Calculated properties

[HSE06] Fe3Ge (Fm-3m) (remark: doubtful: the run may have ended in a false, metastable or unconverged electronic or spin state): cell volume per atom = 12.6 Å³ per atom [experiment: Fe3Ge (P63/mmc): volume 12.21 Å³/atom (diffraction)]
[r2SCAN+D3(BJ)] RbLiCl2 (Cmcm): cell volume per atom = 26.1 Å³ per atom
[HSE06] Fe2Co (P-3m1), -1.5% biaxial strain in the (0001) plane: cell volume per atom = 11.6 Å³ per atom
[PBEsol] AuPdSn (Imm2): cell volume per atom = 19.2 Å³ per atom